{"formula": "ZrSnS2Se2", "sg": "Pm", "xc": "PBE+D3(BJ)", "⟨d⟩ from the Zr site to its 6 NNs [angstrom]": 2.643}
{"formula": "LaNiGa2", "sg": "Cmmm", "case": "+2.25% biaxial strain in the (001) plane", "xc": "LDA", "N(E) within ~0.2 eV of EF [states/eV per atom]": 0.703, "energy relative to the unstrained structure [meV per atom]": 10.23, "average in-plane stress (tensile positive) [GPa]": 4.073}
{"formula": "cubic SrTiO3", "sg": "Pm-3m", "case": "+1.5% biaxial strain in the (001) plane", "xc": "r2SCAN", "volume [Å³ per atom]": 12.3, "experiment": "unstrained SrTiO3 (Pm-3m): volume = 11.91 Å³/atom (diffraction)"}
{"formula": "CaZnO₂", "sg": "P4̄m2", "case": "-0.75% biaxial strain in the (001) plane", "xc": "PBEsol", "unit cell dimension a [angstrom]": 3.791, "unit-cell edge length c [angstrom]": 3.618, "density [g/cm^3]": 4.390, "average distance from each atom to its closest neighbor [angstrom]": 2.056, "minimum distance from O to its nearest neighbors [angstrom]": 1.997, "maximum first-shell bond length around oxygen [angstrom]": 2.232}
{"formula": "Ti₂VTa₂C₅", "sg": "R3̄m", "xc": "PBEsol", "lowest optical phonon frequency at Γ (imaginary shown as negative) [1/cm]": 102.1}
{"formula": "CdHgSe2", "sg": "P-4m2", "case": "+1% biaxial strain in the (001) plane, other dimensions held", "xc": "r2SCAN", "remark": "doubtful: the gap is so narrow that the bands may be crossed or inverted", "computed smallest direct gap [eV]": 0.089}
{"formula": "BaGaAlTe₄", "sg": "I222", "xc": "PBE", "CBM effective mass [m0]": 0.27}
{"formula": "Ga₂PAs", "sg": "Cm", "case": "+3.6% biaxial strain in the (010) plane", "xc": "GFN1-xTB (tight binding)", "volume [Å³ per atom]": 25.6}
{"formula": "monoclinic KCrF₃", "case": "-0.8% biaxial strain in the (001) plane", "xc": "PET-OMat-S (machine-learned potential)", "energy relative to the unstrained structure [meV per atom]": 0.665, "average in-plane stress (tensile positive) [GPa]": -0.874}
{"formula": "SnGe4SeTe4", "sg": "Cm", "case": "+2% biaxial strain in the (010) plane", "xc": "PBEsol", "computed smallest direct gap [eV]": 0.335}
{"formula": "In₃AlN₄", "sg": "Pm", "case": "+0.75% biaxial strain in the (100) plane", "xc": "r2SCAN", "computed VBM–CBM gap [eV]": 0.75}
{"formula": "La₂O₃", "sg": "P4̄m2", "xc": "PET-OMat-S (machine-learned potential)", "bulk elastic modulus [GPa]": 91, "experiment": "La2O3 (P-3m1): bulk modulus = 102 GPa (powder, high-pressure X-ray diffraction)"}
{"formula": "Sr₂ZrTiO₆", "sg": "Pmna", "xc": "PBE", "remark": "doubtful", "CBM effective mass [m0]": 0.81}
{"formula": "BiSbBr₆", "case": "ultrathin sheet", "xc": "LDA", "remark": "without LO-TO splitting", "top zone-centre optical mode [1/cm]": 207}
{"formula": "half-Heusler MnNiSb", "xc": "PBE", "volume [Å³ per atom]": 17.2, "experiment": "volume = 17.29 Å³/atom (diffraction)"}
{"formula": "Mg₂HgZnO₄", "sg": "P4/mmm", "case": "+0.5% biaxial strain in the (100) plane", "xc": "r2SCAN", "unit-cell edge length c [angstrom]": 4.488, "density [g/cm^3]": 6.991, "average distance from each atom to its closest neighbor [angstrom]": 2.225, "minimum distance from Mg to its nearest neighbors [angstrom]": 2.225, "maximum first-shell bond length around magnesium [angstrom]": 2.252, "perpendicular strain ε⊥ along the (100) normal [%]": -0.695}